Simulation summary

| Formula | Symmetry | Functional | Result | expt. |
|---|---|---|---|---|
| W5B21 | P63/m | r²SCAN | lattice parameter along the a axis 8.967 angstrom; unit-cell edge length c 6.345 angstrom | - |
| ulexite (NaCaB5O6(OH)6·5H2O) | - | rev-vdW-DF2 | lattice parameter along the a axis 6.604 angstrom; cell parameter along the b axis 8.712 angstrom; unit-cell edge length c 12.784 angstrom; angle between the b and c axes 105.18 degrees; angle β between lattice vectors a and c 90.53 degrees; unit-cell parameter γ 108.32 degrees | - |
| α-magnesium orthosilicate | - | r²SCAN | lattice parameter along the a axis 10.190 angstrom; cell parameter along the b axis 5.981 angstrom; unit-cell edge length c 4.751 angstrom | a = 10.203, b = 5.982, c = 4.752 Å (295 K, diffraction, on the paper's own axes) |
| full-Heusler Co2FeGa | - | vdW-DF-cx | lattice parameter along the a axis 5.651 angstrom | a = 5.751 Å (powder X-ray diffraction) |
| BaV2O6·H2O | P2_12_12_1 | GGA-PBEsol | lattice parameter along the a axis 7.332 angstrom; cell parameter along the b axis 8.942 angstrom; unit-cell edge length c 9.864 angstrom | - |
| C15 Laves phase TaV2 | - | optB88-vdW | lattice parameter along the a axis 7.107 angstrom | a = 7.16 Å (MgCu2 type, neutron diffraction) |
| orthorhombic BeSiN2 | Pna21 | GGA-PBE | lattice parameter along the a axis 5.000 angstrom; cell parameter along the b axis 5.775 angstrom; unit-cell edge length c 4.701 angstrom | a = 2.869, c = 4.668 Å (mean value; basic cell, superstructure ignored, on the paper's own axes) |
| t-zirconia | - | BLYP | lattice parameter along the a axis 3.655 angstrom; unit-cell edge length c 5.378 angstrom | a = 5.11 Å (tetragonal, face-centred fluorite-type cell) |